According to PBE0, Pb2O3 in P21/c (on the r2SCAN structure) has a calculated smallest direct band-gap energy Eg,dir of 2.86 eV.
At the PBE0 level, Ca3Fe2Si3O12 garnet shows a calculated smallest direct band-gap energy Eg,dir of 4.77 eV.
At the PBEsol level, 3R-copper(I) gallium oxide shows a calculated smallest direct band-gap energy Eg,dir of 1.66 eV. Experiment gives CuGaO2 (Pna21) a band gap of 1.47 eV (powder, diffuse reflectance absorption edge).
At the G0W0@r²SCAN, plus r²SCAN's shift by spin-orbit coupling level, lanthanum oxytelluride in I4/mmm (at the r²SCAN equilibrium geometry) shows a calculated smallest direct band-gap energy Eg,dir of 3.66 eV.